Simulation summary

## BiNaS₂ (R-3m), -1% biaxial strain in the (0001) plane
GGA-PBE results
remark: without LO-TO splitting
highest Γ-point phonon frequency: 252 cm⁻¹

## SSn₂Te (P4/mmm)
WC results
computed bandgap energy: 0.00 eV

## GeSc₂Se₂Te₂ (I-4m2)
PET-MAD-S 1.6 (machine-learned potential) results
remark: without LO-TO splitting
highest Γ-point phonon frequency: 212 cm⁻¹

## LiNbO₃ (R3m)
GGA-PBE results
remark: without LO-TO splitting
highest Γ-point phonon frequency: 694 cm⁻¹
experimental value: LiNbO3 (R-3): highest zone-centre phonon 738 cm⁻¹ (powder, Raman scattering)

## In2GaAlSe6 (R3), -1.5% uniaxial strain along [11-20], other dimensions held
GGA-PBE results
energy relative to the unstrained structure: 1.800 meV atom⁻¹
tension-positive uniaxial stress: -1.556 GPa

## C₅MoTi₂Zr₂ (R3m), -1.5% biaxial strain in the (0001) plane
MACE-MPA-0 (machine-learned potential) results
volume: 11.2 Å³ per atom

## Al₅N₈Y₃ (Cmm2)
DFT-LDA results
volume: 10.5 Å³ per atom

## HfO₇SiY₂ (Cm)
DFT-LDA results
formation energy per atom: -3.73 eV atom⁻¹

## Al₂Ge₃N₈Zn₃ (Cmm2), +1.5% biaxial strain in the (001) plane
PET-OMAD-S (machine-learned potential) results
volume: 11.4 Å³ per atom

## C₂GeSi₃ (I-4m2)
PET-OMAD-S (machine-learned potential) results
bulk modulus B: 151 GPa

## HfTiS4 (P-3m1), -2% biaxial strain in the (0001) plane
optB88-vdW results
energy relative to the unstrained structure: 9.554 meV atom⁻¹
average in-plane stress (tensile positive): -3.615 GPa

## CNa₂Ni₂S (P4mm)
GGA-PBEsol results
formation energy per atom: -0.06 eV atom⁻¹